Simulation summary

When Cd4SeTe3 (space group Pmm2) is calculated with PBEsol, the V/N is 32.7 Å³ per atom.
We ran PBE on AlGaSb$_2$ (space group No. 115) (at 4 GPa) and found that its computed E$_{gap}$ is 0.52 eV.
We ran revTPSS on VTiCN (space group No. 160) and found that its mean density of states in a window of roughly ±0.2 eV centred on E$_F$ is 0.413 states/eV per atom and its mean magnitude of the group velocity on the Fermi surface is 4.351 10⁵ m/s.
When Pt2Si (space group Fm-3m) is calculated with PBEsol (remark: without LO-TO splitting), the maximum zone-center phonon frequency (no LO-TO splitting) is 337 cm⁻¹.
When Cu$_3$Co (space group No. 65) is calculated with MEAM (force field), the V/N is 11.8 Å³ per atom.
When Ta3VC4 (space group P21/m) (+2% biaxial strain in the (001) plane, other dimensions held) is calculated with PBEsol, the mean NN distance is 2.182 angstrom, the minimum distance from C to its nearest neighbors is 2.106 angstrom and the first-shell C bond distance (max.) is 2.277 angstrom.
When VS2 (space group P-3m1) (on the lattice of HfS2) is calculated with LDA (VWN), the net magnetization is 0.35 μB per atom.
When SnPbI$_4$ (space group No. 166) ((0001) biaxial strain, ε$_∥$ = +1.5%, ε$_⊥$ = 0) is calculated with optB88-vdW, the CBM effective mass is 0.38 mₑ.
When Mn$_9$TmMg$_2$ (space group No. 194) is calculated with PBE, the cell length a is 5.055 angstrom and the unit cell dimension c is 15.49 angstrom.
When a two-dimensional crystal of TiSeTe is calculated with HSEsol (remark: doubtful: this k-mesh is coarse for a metal), the electron work function is 4.81 eV.
We ran GW (G₀W₀@PBE) on cubic strontium zirconium trioxide (space group No. 221) (at 7.5 GPa) and found that its computed minimum direct band gap is 5.284 eV.
When NbVN2 (space group P-6) is calculated with PET-OMAD-S (machine-learned potential), the V/N is 9.6 Å³ per atom.
When Sn$_2$Zn$_2$Ti$_2$Zr (space group No. 69) (at the lattice parameters of ZrTi$_2$Cd$_2$Sn$_2$) is calculated with LDA, the mean density of states in a window of roughly ±0.2 eV centred on E$_F$ is 0.765 states/eV per atom.
We ran LDA on Si$_5$Ge$_3$Sn$_2$ (space group No. 160) (under uniaxial strain of -2.4% in the [0001] direction) and found that its V/N is 22.4 Å³ per atom.
When Ni2GeSi (space group P4/mmm) is calculated with MACE-MPA-0 (machine-learned potential), the V/N is 12.8 Å³ per atom.
When BaSr2Ti3O9 (space group P4/mmm) (-1.6% biaxial strain in the (001) plane) is calculated with rigid-ion Morse (force field), the strain energy is 4.941 meV atom⁻¹ and the ⟨σ$_∥$⟩ (tension positive) is -4.136 GPa.
When ZnC$_6$ (space group No. 191) (at the lattice parameters of AgC$_6$) is calculated with r²SCAN+rVV10 (remark: doubtful), the mean density of states in a window of roughly ±0.2 eV centred on E$_F$ is 0.029 states/eV per atom.
In experiments on Au2Th (P6/mmm) at ambient pressure, the volume is 22.06 Å³/atom (diffraction). When Au$_2$Th (space group No. 191) (at 6 GPa) is calculated with PBEsol, the V/N is 20.9 Å³ per atom.
When Al2SbBr (space group Cm) is calculated with PET-OMAD-S+D3(BJ) (machine-learned potential), the formation enthalpy is -0.15 eV atom⁻¹.
We ran PBE+U on BaCaTiO4 (space group I4mm) (remark: doubtful) and found that its CBM effective mass is 0.76 mₑ.
When CdTe5 (space group Pmna) is calculated with PBE+D3(BJ), the formation enthalpy is 0.08 eV atom⁻¹.
We ran SevenNet-0 (machine-learned potential) on Ga$_4$C$_3$ (space group No. 166) and found that its formation enthalpy is 0.43 eV atom⁻¹.
When PbGe$_2$C$_3$ (space group No. 156) (at the lattice parameters of PbSi$_2$C$_3$) is calculated with WC, the computed E$_{gap}$ is 0.75 eV.
We ran PBEsol on InGa$_2$N$_2$Bi (space group No. 156) and found that its mean density of states in a window of roughly ±0.2 eV centred on E$_F$ is 0.207 states/eV per atom.
When scandium(III) nitride (ScN) (space group No. 194) (applied [0001]–[1$\bar{1}$00] shear of +2.25%) is calculated with LDA (remark: doubtful: the gap is so narrow that the bands may be inverted), the CBM effective mass is 0.31 mₑ.
When sodium antimony hexafluoride (NaSbF$_6$) (space group No. 225) (under uniaxial strain of +0.8% in the [110] direction) is calculated with PBE0@PBE, the computed E$_{gap}$ is 8.21 eV.
We ran RPBE on plumbous chloride (PbCl$_2$) (space group No. 225) and found that its directionally averaged hole effective mass (harmonic mean) is 1.753 mₑ.
We ran WC on L1₁-ordered CuPt and found that its V/N is 13.6 Å³ per atom.
When lead zirconate titanate 50/50 (Pb$_2$ZrTiO$_6$) (space group No. 99) is calculated with PBEsol, the V/N is 13.4 Å³ per atom.
We ran r2SCAN on Fe$_2$BiLaO$_6$ (space group No. 146) (-0.8% (0001) biaxial strain) and found that its net magnetization is 1.00 μB per atom.
When hafnium zirconate (HfZrO$_4$) (space group No. 115) is calculated with PBE, the formation enthalpy is -3.47 eV atom⁻¹.
We ran PBE on Mg4Zr2SnSiN8 (space group P1) and found that its computed E$_{gap}$ is 2.34 eV.